First-principles data

Formula & Symmetry & System & expt. & Functional & Remark & Result \\
\hline
MgPb₃SnS₅ & Cm, no. 8 & - & - & vdW-DF3-opt1 & - & calculated widest band gap in the vicinity of the Fermi level 0.429 eV; calculated HOMO-LUMO gap 0.429 eV \\
NaH₃PNO₃ & P6₃, no. 173 & point defect Ag_Na, substitution level 1/6 & - & evGW@r2SCAN & - & calculated widest band gap in the vicinity of the Fermi level 7.747 eV; calculated HOMO-LUMO gap 7.747 eV \\
NaAg₃HfS₄ & P4̄3m, no. 215 & point defect Hg_Na, substitution level 1/4 & - & MGGAC & - & calculated widest band gap in the vicinity of the Fermi level 1.281 eV; calculated HOMO-LUMO gap 0.447 eV \\
antifluorite Mg2Ge & Fm-3m & Li substituting for Mg, 1 in 32 & undoped Mg2Ge (Fm-3m): band gap 0.57 eV (optical indirect gap) & r2SCAN+D3(BJ) & - & calculated widest band gap in the vicinity of the Fermi level 0.459 eV; calculated HOMO-LUMO gap 0.000 eV \\
Sr₂ZnAsBi & P2₁/m, no. 11 & point defect Zn_Sr⁰ (3-fold site), 30-atom supercell & - & HSE06 & - & calculated widest band gap in the vicinity of the Fermi level 0.679 eV; calculated HOMO-LUMO gap 0.679 eV \\
HfPtS₂Se₂ & P3̄m1, no. 164 & point defect Pt_Se⁰, 24-atom supercell & - & rev-vdW-DF2 & - & calculated widest band gap in the vicinity of the Fermi level 0.328 eV; calculated HOMO-LUMO gap 0.328 eV \\
RbFeSe₂ & C2/c, no. 15 & point defect v_Rb⁰, 32-atom supercell & - & r2SCAN+rVV10 & doubtful: the moment doesn't fit the electron count, so bands are partly filled on this k-mesh & calculated widest band gap in the vicinity of the Fermi level 0.995 eV; calculated HOMO-LUMO gap 0.000 eV \\
IrMnO₄ & I4₁md, no. 109 & - & - & CAM-B3LYP & doubtful: the run may have ended in a false, metastable or unconverged electronic or spin state & calculated widest band gap in the vicinity of the Fermi level 3.200 eV; calculated HOMO-LUMO gap 3.200 eV; maximum spin magnetic moment on a single atom 2.721 μB \\
CdSiP2 & I-42d & - & band gap 2.2 eV & LDA & - & calculated widest band gap in the vicinity of the Fermi level 1.249 eV; calculated HOMO-LUMO gap 1.249 eV \\
langasite-type Ba₃Fe₃Si₂TaO₁₄ & - & point defect Feᵢ⁰, 46-atom supercell & - & HSE06 & not the ground state; doubtful: the result may owe much to the strain of another method's geometry & calculated widest band gap in the vicinity of the Fermi level 1.201 eV; calculated HOMO-LUMO gap 1.201 eV \\
calcium silicon nitride & Pna2₁, no. 33 & - & CaSiN2 (Pbca): optical gap 4.5 eV (at an unstated temperature, by diffuse reflectance) & HSE06 & - & calculated widest band gap in the vicinity of the Fermi level 4.811 eV; calculated HOMO-LUMO gap 4.811 eV \\
CdSn5O6 & P1 & Al substituting for Sn (site 3 of 5), 1 in 15 & - & HSE06+D3(BJ) & - & calculated widest band gap in the vicinity of the Fermi level 0.792 eV; calculated HOMO-LUMO gap 0.000 eV \\
CdZn₂Se₃ & I4̄m2, no. 119 & point defect Zn_Cd⁰, 30-atom supercell & - & HSE06 & - & calculated widest band gap in the vicinity of the Fermi level 1.938 eV; calculated HOMO-LUMO gap 1.938 eV \\
W₂Mo₃Se₁₀ & - & point defect Ta_Mo (site 3 of 3) in a sheet, with 11.1% tantalum & - & PBEsol & - & calculated widest band gap in the vicinity of the Fermi level 1.505 eV; calculated HOMO-LUMO gap 0.000 eV \\
La2PbCl2 & P-3m1 & neutral Cl-on-Pb antisite, 30-atom cell & - & r2SCAN+D3(BJ) & doubtful: the moment doesn't fit the electron count, so bands are partly filled on this k-mesh & calculated widest band gap in the vicinity of the Fermi level 0.451 eV; calculated HOMO-LUMO gap 0.000 eV \\
Sr₆Hf₆HO₁₇ & I422, no. 97 & - & - & HSE06 & doubtful: the moment doesn't fit the electron count, so bands are partly filled on this k-mesh & calculated widest band gap in the vicinity of the Fermi level 5.319 eV; calculated HOMO-LUMO gap 0.000 eV; maximum spin magnetic moment on a single atom 0.061 μB \\
MgCdZn₂Se₄ & Pmm2, no. 25 & - & - & B3LYP & - & calculated widest band gap in the vicinity of the Fermi level 2.557 eV; calculated HOMO-LUMO gap 2.557 eV \\
CsRb2IrO4 & I-4m2 & - & - & HLE16 & doubtful & calculated widest band gap in the vicinity of the Fermi level 0.414 eV \\
ThNAt & P4/nmm, no. 129 & point defect Hᵢ⁰, 24-atom supercell & - & HSE06+D3(BJ) & - & calculated widest band gap in the vicinity of the Fermi level 1.486 eV; calculated HOMO-LUMO gap 1.471 eV; net spin magnetisation per cell 1 μB; maximum spin magnetic moment on a single atom 0.557 μB \\
Ga6PAs2Sb3 & P1 & - & - & HSE06 & - & calculated widest band gap in the vicinity of the Fermi level 0.292 eV; calculated HOMO-LUMO gap 0.292 eV \\
CuMoO4-III & P-1 & Ru substituting for Mo, 1 in 4 & - & HSE06 & not the ground state; doubtful & calculated widest band gap in the vicinity of the Fermi level 1.583 eV; calculated HOMO-LUMO gap 1.583 eV; net spin magnetisation per cell 2 μB; maximum spin magnetic moment on a single atom 1.230 μB \\
CaZnAsCl & - & point defect Te_Cl in a sheet, substitution level 1/8 & - & HSEsol & - & calculated widest band gap in the vicinity of the Fermi level 1.510 eV; calculated HOMO-LUMO gap 0.000 eV \\
Zn3AsBr2I & Pm & Se substituting for I, 1 in 4 & - & vdW-DF3-opt2 & - & calculated widest band gap in the vicinity of the Fermi level 0.925 eV; calculated HOMO-LUMO gap 0.000 eV \\
MgCd2S3 & Cm & Zn substituting for Cd (site 4 of 4), 1 in 12 & - & HSE06 & - & calculated widest band gap in the vicinity of the Fermi level 2.803 eV; calculated HOMO-LUMO gap 2.803 eV \\